Computed values

[HSEsol] CdPo (space group F4̄3m): calculated least direct gap = 0.11 eV, calculated band gap with spin-orbit coupling = 0.00 eV, density = 7.21 g/cm³, energy above competing phases = -216 meV/atom; vs experiment: density 7.2 g/cm³ (sphalerite)
[hybrid DFT (HSE06)] YAM (Al₂Y₄O₉): calculated least direct gap = 6.12 eV, calculated band gap with spin-orbit coupling = 6.07 eV
[hybrid DFT (HSE06)] ordered P₂Se₁.₅S₁.₅ (space group Pmc2₁): calculated least direct gap = 1.03 eV
[hybrid DFT (HSE06)] gallium telluride Ga₂Te₅ (space group I4/m): calculated least direct gap = 1.70 eV; vs experiment: Ga2Te5 (I4/m): smallest direct gap 1.36 eV (film, optical absorption corrected for scattering)
[hybrid DFT (HSE06)] barium bismuth ruthenium oxide Ba₃Bi₂RuO₉ (space group P1̄): calculated least direct gap = 1.33 eV
[hybrid DFT (HSE06)] CaGeP₂O₈ (space group C2/c): calculated least direct gap = 6.62 eV
[hybrid DFT (HSE06)] CdCl2 (space group I-42d): calculated least direct gap = 4.47 eV, calculated band gap with spin-orbit coupling = 4.43 eV; vs experiment: CdCl2 (R-3m): band gap 6.4 eV (single crystal, near-normal-incidence reflectance); CdCl2 (phase not stated): band gap 6.7 eV (35 K, approximate, onset of interband transition above exciton peak, reflectance)
[hybrid DFT (HSE06)] TiGdSbO₆ (space group Pna2₁): calculated least direct gap = 4.51 eV
[hybrid DFT (HSE06)] ilmenite-type LiAsO₃: calculated least direct gap = 6.06 eV, calculated band gap with spin-orbit coupling = 5.85 eV
[r2SCAN+rVV10] Sn3S4 (space group C2/m): calculated least direct gap = 0.46 eV
[hybrid DFT (HSE06)] Rb₆OBr₄ (space group R3̄c): calculated least direct gap = 2.86 eV
[hybrid DFT (HSE06)] Bi₂Pb₃Te₂Se₄ (space group R3̄m): calculated least direct gap = 0.74 eV
[hybrid DFT (HSE06)] Cs2WO4 (space group Pnma): calculated least direct gap = 6.40 eV, calculated band gap with spin-orbit coupling = 6.40 eV
[hybrid DFT (HSE06)] SnCdCu₂Te₂S₂ (space group C2): calculated least direct gap = 0.91 eV, calculated band gap with spin-orbit coupling = 0.81 eV
[hybrid DFT (HSE06)] thallium bismuth sulfide TlBiS₂ (space group P2₁/c): calculated least direct gap = 1.72 eV, density = 6.59 g/cm³; vs experiment: TlBiS2 (R-3m): band gap 0.4 eV
[hybrid DFT (HSE06)] calcium nickel fluoride CaNiF₆ (space group R3̄): calculated least direct gap = 4.42 eV
[hybrid DFT (HSE06)] In₃SbS₂ (space group Cmc2₁): calculated least direct gap = 0.80 eV, calculated band gap with spin-orbit coupling = 0.75 eV
[hybrid DFT (HSE06)] calcium gallium nitride Ca₃Ga₂N₄ (space group C2/c): calculated least direct gap = 3.18 eV, calculated band gap with spin-orbit coupling = 3.18 eV
[HSE06+D3] MoOF₃ (space group Cmcm): calculated least direct gap = 0.90 eV, calculated band gap with spin-orbit coupling = 0.87 eV, density = 4.28 g/cm³, energy above competing phases = 3 meV/atom
[hybrid DFT (HSE06)] NbGa₃Ca₃Si₂O₁₄ (space group P321): calculated least direct gap = 5.43 eV
[HSEsol] GaAlSb2 (space group R3m): calculated least direct gap = 1.04 eV, calculated band gap with spin-orbit coupling = 0.81 eV, density = 4.97 g/cm³, energy above competing phases = 3 meV/atom
[hybrid DFT (HSE06)] hexagonal YGaO3 (space group P63cm): calculated least direct gap = 4.77 eV, calculated band gap with spin-orbit coupling = 4.75 eV, density = 5.60 g/cm³, energy above competing phases = 34 meV/atom
[hybrid DFT (HSE06)] potassium phosphide KP (space group P2₁2₁2₁): calculated least direct gap = 1.82 eV
[hybrid DFT (HSE06)] bismuth magnesium tin oxide Bi₂MgSnO₆ (space group R3): calculated least direct gap = 4.43 eV, calculated band gap with spin-orbit coupling = 3.72 eV
[DFT (r2SCAN)] rubidium copper tantalum selenide Rb₂CuTaSe₄ (space group Fddd): calculated least direct gap = 2.39 eV
[HSEsol] ordered Ta₀.₅Nb₀.₅O₂ (space group P2₁): calculated least direct gap = 1.44 eV, calculated band gap with spin-orbit coupling = 1.02 eV, density = 8.19 g/cm³, energy above competing phases = 39 meV/atom
[r2SCANh] indium aluminum nitride In₂AlN₃ (space group Cmc2₁): calculated least direct gap = 2.02 eV, density = 6.13 g/cm³, energy above competing phases = 11 meV/atom
[HSE06+D3] Ag3InGa2S6 (space group I-4): calculated least direct gap = 2.05 eV, calculated band gap with spin-orbit coupling = 2.04 eV, density = 4.89 g/cm³, energy above competing phases = 1 meV/atom
[hybrid DFT (HSE06)] GaSiTe (space group R3̄m): calculated least direct gap = 1.62 eV, calculated band gap with spin-orbit coupling = 1.08 eV
[DFT (r2SCAN)] silver zinc indium sulfide AgZn₂InS₄ (space group I4̄2m): calculated least direct gap = 1.52 eV
[hybrid DFT (HSE06)] ZB GaAs: calculated least direct gap = 1.28 eV, density = 5.24 g/cm³, energy above competing phases = -451 meV/atom; vs experiment: band gap 1.43 eV (sphalerite, at Γ), density 5.32 g/cm³ (cubic, 298 K)
[hybrid DFT (HSE06)] YTa7O19 (space group P-6c2): calculated least direct gap = 4.83 eV, calculated band gap with spin-orbit coupling = 4.65 eV